{"compound": "cryolite (sodium aluminum hexafluoride)", "method": "RPBE", "a-axis lattice constant [Å]": 5.600, "unit-cell edge length b [Å]": 5.797, "c lattice constant [Å]": 9.841, "crystallographic angle β [°]": 124.64, "expt.": "a = 5.414 Å (monoclinic alpha phase, 295 K, P21/n setting, diffraction, on the paper's own axes)"}